Computed values

CaFeGe in P4/nmm, No. 129
functional: r2SCAN+rVV10
average volume per atom: 19.8 Å^3/atom

GaV₂Cl₇ in R3̄, No. 148
functional: r2SCAN+rVV10
average volume per atom: 23.6 Å^3/atom

NiS in P4₂/mmc, No. 131
functional: r2SCAN
average volume per atom: 15.6 Å^3/atom
measured: NiS (R3m): volume 14.02 Å³/atom (diffraction)

Li₂VHO₂ in P3̄m1, No. 164
functional: r2SCAN
average volume per atom: 8.6 Å^3/atom

Mn₆O₇ in P1̄, No. 2
functional: r2SCAN
average volume per atom: 10.9 Å^3/atom

Li₂ZrPd₂As₂ in R3̄m, No. 166
functional: r2SCAN
average volume per atom: 15.8 Å^3/atom

La₂ThPt₃Ge₃ in Amm2, No. 38
functional: r2SCAN
average volume per atom: 22.8 Å^3/atom

Mn3Al in I4/mmm
functional: r2SCAN
average volume per atom: 13.4 Å^3/atom

AcSn₂IBr₆ in P2₁/m, No. 11
functional: r2SCAN+rVV10
average volume per atom: 33.3 Å^3/atom

MgCuAs in P4/nmm
functional: r2SCAN
average volume per atom: 17.5 Å^3/atom
measured: MgCuAs (Pnma): volume 16.40 Å³/atom (diffraction)

K₂PbI₄ in I4/mmm, No. 139
functional: r2SCAN
average volume per atom: 46.6 Å^3/atom

TaWC in P3m1, No. 156
functional: r2SCAN
average volume per atom: 13.1 Å^3/atom

WCl₃ in R3̄c, No. 167
functional: r2SCAN+U+rVV10
average volume per atom: 22.3 Å^3/atom

Na3BO3 in P63/m
functional: r2SCAN
average volume per atom: 12.1 Å^3/atom
measured: Na3BO3 (P21/c): volume 12.18 Å³/atom (diffraction)

Cs₂HgF₄ in I4/mmm, No. 139
functional: HSE06
average volume per atom: 22.9 Å^3/atom

Cs₃VO₄ in Fmm2, No. 42, spin polarisation off
functional: r2SCAN+U
average volume per atom: 23.4 Å^3/atom